trigonal Mn4Nb2O9 in #165 was studied in r2SCAN+rVV10, where its a-axis length equals 5.271 Å and its c equals 14.228 Å. In the lab, it shows a = 5.335, c = 14.32 Å (Nb2Mn4O9 type).
Within r2SCAN+U, T′-neodymium copper oxide is found to have a volume of 13.7 Å³/atom. As measured, it has a volume of 13.45 Å³/atom (20 K, diffraction).